Compound & Space group & System & Method & Cell volume per atom [Å^3/atom] & measured \\
\hline
pyrite-type PdSe$_2$ & - & - & DFT (PBE) & 20.5 & PdSe2 (Pbca): volume = 21.20 Å³/atom (diffraction) \\
PbAl2ZrO6 & P4/mmm & at 4 GPa & DFT (PBEsol) & 10.0 & - \\
orthorhombic Ca$_3$CdF$_8$ & No. 65 & - & PET-MAD-S 1.6 (machine-learned potential) & 13.4 & - \\
cubic Na$_2$O & No. 224 & under 2 GPa pressure & DFT-LDA & 18.6 & Na2O (Fm-3m) at ambient pressure: volume = 14.25 Å³/atom (diffraction) \\
hexagonal ScVPSb & No. 186 & under 15 GPa pressure & PW91 & 16.7 & - \\
orthorhombic TiW & No. 65 & (001) plane strained biaxially by -3% & DFT (PBEsol) & 15.2 & - \\
orthorhombic PdSi & No. 59 & - & MACE-MPA-0 (machine-learned potential) & 14.3 & PdSi (Pnma): volume = 14.51 Å³/atom (diffraction) \\
tetragonal TiPtSiP & No. 129 & - & MACE-MPA-0 (machine-learned potential) & 15.0 & - \\
InGa3Al2N6 & P-4m2 & -2.25% biaxial strain in the (110) plane & PET-OMat-S (machine-learned potential) & 11.7 & - \\
rhombohedral Cd$_2$SeTe & No. 160 & - & bond-order (force field) & 30.7 & - \\
trigonal ScYO$_3$ & No. 156 & under 10 GPa pressure & DFT (PBEsol) & 11.4 & - \\
WSSe & P3m1 & - & GFN1-xTB (tight binding) & 17.9 & - \\
beta-SbO$_2$ & - & ε_[001] = +1.6%, uniaxial & PET-OMat-S (machine-learned potential) & 13.6 & unstrained SbO2 (C2/c): volume = 12.66 Å³/atom (diffraction) \\
rhombohedral BaSc$_2$SnO$_6$ & No. 155 & - & DFT (r2SCAN) & 13.5 & - \\
SrCuNiAs2 & I-4m2 & +1.5% uniaxial strain along [100] & DFT (PBEsol) & 17.6 & - \\
tetragonal YScN$_2$ & No. 123 & ε_[110] = -1%, uniaxial & vdW-DF2 & 13.9 & - \\
hexagonal ThIrGa & No. 189 & - & DFT (PBEsol) & 20.0 & - \\
orthorhombic MgZn$_2$O$_3$ & No. 36 & - & CHGNet 0.3.0 (machine-learned potential) & 12.4 & - \\
tetragonal Na$_4$Ca$_2$CS$_2$ & No. 123 & - & DFT (PBE) & 23.3 & - \\
InGaAs2 & P3m1 & - & DFT (PBEsol) & 26.0 & - \\
monoclinic BaCaSb$_4$ & No. 6 & (100) plane strained biaxially by -3% & DFT (PBEsol) & 29.9 & - \\
tetragonal Cs$_2$LiInBr$_6$ & No. 123 & 67% unlike-species pairs, P4/mmm ordering & DFT (PBE) & 34.8 & - \\
CaBaSn2O6 & P4/mmm & - & DFT (PBE) & 14.0 & - \\
rhombohedral K$_2$TaNbO$_6$ & No. 160 & - & DFT (PBE) & 13.2 & - \\